Simulation summary

| formula | space group | system | theory | calculated energy band gap [eV] | experiment |
|---|---|---|---|---|---|
| Al$_5$GaN$_6$ | No. 157 | uniaxially strained by -4.5% along [0001], zero transverse strain | GGA-PBEsol | 3.83 | - |
| MgCdZn$_2$O$_4$ | No. 156 | +2.25% biaxial strain in (0001), no Poisson relaxation | PBE+D4 | 0.24 | - |
| Fe$_5$Ni$_2$ | No. 12 | - | GGA-PBE | 0.00 | - |
| ordered Cd$_{0.5}$Zn$_{0.5}$S | No. 115 | - | HSE06 hybrid DFT | 2.47 | - |
| CuBO2 | P21/c | - | WC | 1.55 | - |
| Cs$_2$CdPbBr$_6$ | No. 225 | (001) in-plane biaxial strain of -1% | HSE06 hybrid DFT | 2.59 | - |
| SnGe$_2$Sb$_2$Te$_6$ | No. 160 | - | rSCAN | 0.00 | - |
| L12 Fe3Ni | Pm-3m | -1.2% biaxial strain in the (111) plane | GGA-PBE | 0.00 | - |
| ordered SnS$_{1.25}$Se$_{0.75}$ | No. 8 | under uniaxial strain of -1.6% in the [100] direction | HSE06@PBE | 1.20 | unstrained SnS1.25Se0.75 (alloy, P-3m1): optical gap 1.71 eV (300 K, piezoreflectance) |
| ordered Ge$_{0.5}$Sn$_{0.5}$I$_2$ | - | free-standing 2D crystal, in-plane strain: +1.5%, biaxial | GGA-PBEsol | 1.74 | - |
| MoVP$_2$I$_2$ | No. 187 | under an applied pressure of 0.5 GPa | HSEsol | 0.00 | - |
| Li2NbAsO6 | R3 | - | HSE06@PBE | 4.80 | - |
| ZrTiO4 | I-4m2 | +2% biaxial strain in the (001) plane, other dimensions held | PBEsol+D3(BJ)-ATM | 2.15 | unstrained ZrTiO4 (alloy, Pbcn): band gap 3.65 eV (diffuse reflectance at room temperature) |
| Pb$_5$C$_4$Ge | No. 156 | under an applied pressure of 2 GPa | r2SCAN+D3(BJ) | 0.00 | - |
| ZrSiO4 | F-43m | - | r2SCAN meta-GGA | 5.44 | ZrSiO4 (I41/amd): band gap 7.1 eV (estimate from synchrotron-excited luminescence spectra) |
| In$_2$AlGaN$_4$ | No. 156 | - | PBE+D3(BJ) | 0.67 | - |
| SiWO$_5$ | No. 107 | - | r2SCAN meta-GGA | 1.92 | - |
| wurtzite InP | P63mc | -2% biaxial strain in the (0001) plane | HSE03 | 1.41 | InP (P63mc): band gap 1.42 eV (nanostructure, 300 K, photoluminescence) |
| GaS | No. 225 | - | r2SCAN meta-GGA | 0.00 | GaS (β): band gap 2.5 eV (indirect) |
| TiS | No. 194 | under uniaxial strain of +1.5% in the [11$\bar{2}$0] direction | vdW-DF-C09 | 0.00 | - |
| rock-salt CaO | Fm-3m | - | TPSS | 3.76 | band gap 7.0 eV |
| ordered Sc$_{0.5}$Ga$_{0.5}$N | No. 166 | (0001) in-plane biaxial strain of +0.5% | HSE06 hybrid DFT | 2.66 | - |
| PbS | - | sheet, on the lattice of PbSe | HSE06 hybrid DFT | 2.31 | - |
| hexagonal Na$_3$Sb | No. 194 | - | HSE06 hybrid DFT | 1.05 | band gap 1.1 eV (α) |